DFT results

We ran r²SCAN on cubic barium fluoride (Fm-3m) (remark: without LO-TO splitting) and found that its highest zone-center phonon frequency is 243 cm-1. Experiment gives it a highest zone-centre phonon of 240.9 cm⁻¹ (fluorite, single crystal, 300 K, Raman spectroscopy).

We ran r²SCAN on Mg2O6SnTi (R3) (remark: without LO-TO splitting) and found that its highest zone-center phonon frequency is 739 cm-1.

We ran r2SCAN+U on Co2MgO8V2 (C2/m) (remark: without LO-TO splitting) and found that its highest zone-center phonon frequency is 850 cm-1.

We ran r²SCAN on GaHf2Pt2Sb (I-42d) (remark: without LO-TO splitting) and found that its highest zone-center phonon frequency is 201 cm-1.

When AgO6PtSr2 (P2_1/c) is calculated with r²SCAN (remark: without LO-TO splitting), the highest zone-center phonon frequency is 577 cm-1.

When FO7Ta3 (Cmmm) is calculated with r²SCAN (remark: has imaginary modes; without LO-TO splitting), the highest zone-center phonon frequency is 916 cm-1.

When Ag2FeGaO4 (P-3m1) is calculated with r2SCAN+U (remark: without LO-TO splitting), the highest zone-center phonon frequency is 686 cm-1.

When rubidium indium pyrophosphate (P2_1/c) is calculated with r²SCAN (remark: without LO-TO splitting), the highest zone-center phonon frequency is 1244 cm-1.

We ran r2SCAN+rVV10 on La3S6Y (R-3) (remark: without LO-TO splitting) and found that its highest zone-center phonon frequency is 330 cm-1.

We ran r²SCAN on Al2As2Cs2O7 (Imm2) (remark: without LO-TO splitting) and found that its highest zone-center phonon frequency is 940 cm-1.

When Ag2Cs2S4Ti (P4_2/mcm) is calculated with r2SCAN+rVV10 (remark: without LO-TO splitting), the highest zone-center phonon frequency is 431 cm-1.

When lanthanum pentaphosphide (P2_1/m) is calculated with r²SCAN (remark: without LO-TO splitting), the highest zone-center phonon frequency is 498 cm-1.

When F2O2Sr2 (C2/m) is calculated with r²SCAN (remark: without LO-TO splitting), the highest zone-center phonon frequency is 901 cm-1.

When In7Pt3 (Im-3m) is calculated with r²SCAN (remark: without LO-TO splitting), the highest zone-center phonon frequency is 185 cm-1.

When Zn4TeSe3 (R3m) is calculated with r2SCAN+rVV10 (remark: without LO-TO splitting), the highest zone-center phonon frequency is 239 cm-1.

We ran r2SCAN+rVV10 on Cs2LiInCl6 (R-3m) (remark: without LO-TO splitting) and found that its highest zone-center phonon frequency is 317 cm-1. In the lab, it shows a highest zone-centre phonon of 321 cm⁻¹ (powder, Raman).

When potassium aluminum tetrafluoride (P2_1/m) is calculated with r²SCAN (remark: without LO-TO splitting), the highest zone-center phonon frequency is 697 cm-1.

When LaMg2Pd (Cmcm) is calculated with r²SCAN (remark: without LO-TO splitting), the highest zone-center phonon frequency is 246 cm-1.

We ran r²SCAN on ScZr2 (Cmcm) (remark: without LO-TO splitting) and found that its highest zone-center phonon frequency is 212 cm-1.

We ran r²SCAN on GdO19Ta7 (P-6c2) (remark: without LO-TO splitting) and found that its highest zone-center phonon frequency is 991 cm-1.

When Si4Ti5 (Pnma) is calculated with r²SCAN (remark: without LO-TO splitting), the highest zone-center phonon frequency is 497 cm-1.

We ran PBEsol+U on CaGeO6Pt (P-31c) (remark: without LO-TO splitting) and found that its highest zone-center phonon frequency is 663 cm-1.

When BaHgSe2 (Pmc2_1) is calculated with r2SCAN+rVV10 (remark: without LO-TO splitting), the highest zone-center phonon frequency is 240 cm-1.

When sodium plumbite (Pbcn) is calculated with r²SCAN (remark: without LO-TO splitting), the highest zone-center phonon frequency is 536 cm-1.